Within PBEsol+SOC, YFeGa5 (space group P4/mmm) is found to have a density of states within about 0.2 eV of the Fermi level of 0.435 states/eV per atom.

berndtite (SnS₂) (space group P-3m1, #164) was studied in r²SCAN+D3(BJ), where its lattice constant a equals 3.658 Å, its lattice constant c equals 5.942 Å, its density equals 4.409 g/cm³ and its mean distance to the nearest neighbour equals 2.569 Å. Measurements on it find a = 3.647, c = 5.899 Å (2H) and a density of 4.46 g/cm³ (berndtite (beta)).

NiO (space group R-3m) (+1.5% uniaxial strain along [1-100]) was studied in PET-OMat-S (machine-learned potential), where its volume equals 9 Å³/atom. Experimentally, unstrained NiO (Fm-3m) has a volume of 9.11 Å³/atom (diffraction).

Within optB88-vdW, tetragonal UPtGa₅ (space group P4/mmm, #123) (remark: not the ground state; doubtful) is found to have a largest spin moment on one atom of 0.883 μB. As measured, it has an ordered moment of 0.24 μB (for U, neutron diffraction).

Within LDA+U, tetragonal Y₂SiCrO₈ (space group I-4, #82) (lattice parameters set to Y₂SiMoO₈ values) is found to have a computed band gap of 1.1 eV.

Within SG4, tetragonal Na₂BaSiSe₄ (space group I-42m, #121) is found to have an energy of formation of -1.1 eV/atom.

monoclinic Sr₂Ni₂SnSi₃ (space group Cm, #8) (under uniaxial strain of -0.75% in the [100] direction) was studied in HISS, where its density of states within about 0.4 eV of the Fermi level equals 0.290 states/eV per atom, its energy relative to the unstrained cell equals 0.408 meV/atom and its uniaxial stress, positive in tension equals -0.906 GPa.

trigonal NbWZr₂S₈ (space group P3m1, #156) (pressure: 1.5 GPa) was studied in HSE06+D3(BJ), where its computed band gap equals 0.0 eV.

Within GGA-PBEsol, CrAsSe (space group Pca21) (spins up-down-up-down) is found to have a largest spin moment on one atom of 2.796 μB and an energy relative to the parallel start of 132.2 meV per Cr atom.

trigonal BaSn₂Te₃ (space group P-3m1, #164) (P-3m1 ordering, 17% unlike pairs) was studied in HSE, where its energy relative to the P-3m1 order with 33% unlike pairs equals -12.02 meV/atom.

Within PET-OMat-S (machine-learned potential), rhombohedral Zn₄S₂SeTe (space group R3m, #160) (remark: without LO-TO splitting) is found to have a top optical phonon of 238 cm-1.

rhombohedral CuGePS (space group R3m, #160) was studied in HSE, where its lowest optical phonon at the zone centre (negative if imaginary) equals 76.80 cm⁻¹.

Within r²SCAN, AlSiO3 (space group P-31m) (+1.5% biaxial strain in the (0001) plane) (remark: doubtful) is found to have a mean electron mass of 1.15 m_e.

Within HSE, tetragonal SrLaRu₂Si₂ (space group P4mm, #99) is found to have a volume of 23 Å³/atom.

C10H10O2S2 (space group C2/c) (+0.75% biaxial strain in the (010) plane) was studied in r²SCAN+D3(BJ), where its energy relative to the unstrained cell equals 0.104 meV/atom and its mean in-plane stress, positive in tension equals 0.234 GPa.

Within N12-SX, rhombohedral SrBi₂S₄ (space group R-3m, #166) is found to have a computed band gap of 1.9 eV.